Crystal  Space group  Case  lab value  Theory  Result
rhodium germanide Rh5Ge3  No. 166  (0001) facet  -  r2SCAN  surface formation energy 1.63 J/m2
In2ZnSiN4  No. 33  -  -  r2SCAN  mass per unit volume 6.20 g/cm³; signed distance to the hull of all other phases (positive above) 30 meV per atom; cohesive energy 4.25 eV atom⁻¹
InAlP2  Pna21  -  -  r2SCAN  total magnetic moment per atom 0.00 Bohr magnetons per atom
Sr2ZrSiO6  Fm-3m  interstitial H  -  r2SCAN  H–host binding energy for a single guest atom -3.41 eV; relaxation volume of one H interstitial 4.1 Å3; change in total cell magnetisation on addition of one hydrogen atom 1 Bohr magnetons
yttrium aluminum carbide YAl2C2  No. 194  helium interstitial defect (He(i))  -  r2SCAN  He–host binding energy for a single guest atom -1.39 eV; relaxation volume of one He interstitial 3.1 Å3; change in total cell magnetisation on addition of one helium atom 0.00 Bohr magnetons
Pb3HgRu4O14  C2  -  -  r2SCAN  highest magnetic moment on any atom 1.17 Bohr magnetons; J_s 0.00 T; abs((N_↑ − N_↓)/(N_↑ + N_↓)) at E_F 0.00 %
Nb-Cu-Au-In compound NbCu2Au15In2  No. 12  -  -  HSE06  formation energy from the elements -0.08 eV atom⁻¹
sodium magnesium hafnium telluride Na2MgHfTe4  No. 10  -  -  r2SCAN+rVV10  volume 28.4 Å^3/atom
cesium lanthanum cadmium telluride CsLaCdTe3  No. 63  -  -  HSE06  computed smallest direct gap 2.44 eV; computed band gap with SOC 2.16 eV
lanthanum titanium oxide La4Ti3O12  No. 2  -  La4Ti3O12 (R-3): band gap = 3.9 eV (powder, diffuse reflectance)  HSE06  computed E_g 4.39 eV
AgBi2TaTe2O10  P-1  (100) surface, slab: large  -  the study of adsorption in HSE06 (starting from r2SCAN's structures)  HSE06 adsorption energy of CO -0.74 eV
Li2NaSF  No. 140  -  -  G0W0@r2SCAN  computed G₀W₀ quasiparticle band gap 6.19 eV
Ti5Sr4K2O14Cl2  No. 42  -  -  r2SCAN+rVV10  volume 13.4 Å^3/atom
strontium titanium tin oxide Sr15Ti16SnO48  No. 8  -  -  HSE06  computed E_g 2.66 eV
RuBi2  Pnnm  (110) surface, slab: large  -  RPBE  RPBE adsorption energy of H -0.11 eV; RPBE adsorption energy of S -0.74 eV; RPBE adsorption energy difference E_ads(H) − E_ads(S) 0.63 eV
tetragonal YC2  -  compare: mixture  -  LDA against the same mixture relaxed again  E(compound) − E(competing-phase mixture) in DFT-LDA 78 meV per atom
Ca26ThC27Se9  P3m1  -  -  HSE06  volume 19.0 Å^3/atom
potassium copper zirconium telluride KCuZrTe3  No. 63  -  -  r2SCAN+rVV10  mass per unit volume 5.53 g/cm³; signed distance to the hull of all other phases (positive above) -31 meV per atom; cohesive energy 4.04 eV atom⁻¹
palladium telluride Pd3Te2  No. 63  -  -  r2SCAN+rVV10  volume 19.5 Å^3/atom
beryllium aluminum thorium nitride BeAl2ThN4  No. 121  -  -  HSE06  computed smallest direct gap 3.09 eV; computed band gap with SOC 2.56 eV
β-Zn2V2O7  C2/m  -  -  r2SCANh  computed smallest direct gap 3.59 eV; mass per unit volume 4.31 g/cm³; signed distance to the hull of all other phases (positive above) 24 meV per atom
ordered Sr0.5Ca0.5O2H  No. 11  -  -  HSE06  computed smallest direct gap 4.84 eV; computed band gap with SOC 4.83 eV
Y2Si2O7 (310) surface  No. 62  -  -  r2SCAN  surface formation energy 1.29 J/m2
protactinium cobalt boride Pa3Co20B6  No. 225  (111) facet  -  r2SCAN  surface formation energy 2.03 J/m2